With r²SCAN+rVV10, we obtain for Hg2Cd2ZnTe5 [I-4m2] an incompressibility of 45 GPa.

With HISS, we obtain for C₃In₂N₆ [R3̄c] a band gap calculated with HISS of 3.91 eV and an offset of the lowest direct gap above the band gap calculated with HISS of 0.00 eV.

Experiment gives MgS (Fm-3m) a volume of 17.61 Å³/atom (diffraction). Calculations on MgS [F-43m] with DFT (r2SCAN) yield a cell volume per atom of 22.6 Å3/atom.

Calculations on the (1 0 1) surface of pentavanadium trisilicide (V₅Si₃) [I4/mcm] with DFT (r2SCAN) yield a work function Φ of 4.30 eV.

With r²SCAN+D4, we obtain for OTeZr [P4/nmm] a shear modulus μ of 34 GPa and an elastic modulus (E) of 83 GPa.

With r²SCAN+rVV10, we obtain for the (112̄3) ordered Ga₀.₂Al₀.₈Sb surface [R3m] a surface energy per unit area of 0.84 J m⁻².

With DFT (r2SCAN), we obtain for the (0 4 1) GeSnTb surface [Cmcm] a work function Φ of 4.32 eV.

Calculations on HfTaC2 [R-3m] (no spin) with DFT (r2SCAN) yield a formation energy per atom of -0.93 eV atom⁻¹.

Calculations on the (1 3 1) GaSb₂Sm surface [C222₁] with DFT (r2SCAN) (remark: on the Ga side of (131), C nearest to Ga, O to Sm) yield a r²SCAN barrier height E_b for dissociative chemisorption of gaseous CO₂ of 0.136 eV.

With DFT-PBEsol, we obtain for the (1 0 0) As₃Ti₄ surface [I4̄3d] a work function Φ of 4.17 eV.

With DFT (r2SCAN), we obtain for C₃Sc₂Tc₂ [C2/m] a calculated band gap E_g of 0.00 eV.

With r²SCAN+rVV10, we obtain for InS₄Sb [I4̄] a density ρ of 3.71 g/cm³, a formation energy ΔE_cp relative to the most competing phases of 136 meV/atom and a cohesive energy (E_coh) of 3.29 eV atom⁻¹.

Calculations on AcBrS [P2₁/c] with r²SCAN+rVV10 yield a net magnetic moment μ of 0.00 Bohr magnetons per atom.

Experiment gives BaO (Fm-3m) a cohesive energy of 983 kJ/mol (298.15 K, enthalpy of atomisation at 298 K). Experiment gives BaO (halite type, Fm-3m) a density of 6.02 g/cm³. With DFT (r2SCAN), we obtain for BaO [F-43m] a density ρ of 4.90 g/cm³, a formation energy ΔE_cp relative to the most competing phases of 95 meV/atom and a cohesive energy (E_coh) of 5.10 eV atom⁻¹.

With DFT (r2SCAN), we obtain for AlN₂Y [Pmc2₁] a formation energy per atom of -1.56 eV atom⁻¹.

With DFT (r2SCAN), we obtain for K2NiF4-type Rb2MgF4 [I4/mmm] a net magnetic moment μ of 0.00 Bohr magnetons per atom.

With r²SCAN+rVV10, we obtain for As₇F₄₈N₈O₁₆Pd [P1̄] an incompressibility of 21 GPa.

Calculations on Al₃BiGa₁₂P₁₆ [I4̄3m] (carriers: holes) with HSE06 with spin-orbit coupling where it matters, at 300 K yield a m*_DOS,h (HSE06) of 5.39 m0.

With DFT (r2SCAN), we obtain for a neutral Vac_N center in MAX-phase GaNV₂ (N-rich) a defect formation energy of 2.73 eV.

With DFT (r2SCAN), we obtain for AlFeZr [Cmcm] (remark: the magnetic order is undecided) a max. atomic moment of 2.50 μB, a J_s of 0.00 T, a magnitude of the spin polarisation P at the Fermi energy of 0.00 % and an energy of the lowest non-ferromagnetic order relative to the ferromagnetic state of -3 meV per magnetic atom.

Calculations on ITbTe [Pmmn] with hybrid DFT (HSE06) (remark: 4f levels left out) yield a calculated band gap E_g of 1.92 eV.

Calculations on Al₆CaCu₄ [P6̄m2] with DFT (r2SCAN) yield a majority-minus-minority spin polarisation of the current of 0.00 %, a minimum plasma frequency over all directions of 4.06 eV, a largest principal value of the plasma frequency tensor of 5.81 eV, a resistivity–mean free path product of 18.3 10⁻¹⁶ Ω m², a minimum ρλ over the transport axes of 12.4 10⁻¹⁶ Ω m² and a ρ × λ (worst-case axis) of 23.9 10⁻¹⁶ Ω m².

With DFT (r2SCAN), we obtain for CsNaO₃Ti [Cmcm] a formation energy per atom of -2.66 eV atom⁻¹.

With DFT (r2SCAN), we obtain for Co₇Fe₃ [C2/m] a majority-minus-minority spin polarisation of the current of 64 %, a minimum plasma frequency over all directions of 7.03 eV, a largest principal value of the plasma frequency tensor of 7.30 eV, a resistivity–mean free path product of 7.2 10⁻¹⁶ Ω m², a minimum ρλ over the transport axes of 6.5 10⁻¹⁶ Ω m² and a ρ × λ (worst-case axis) of 7.8 10⁻¹⁶ Ω m².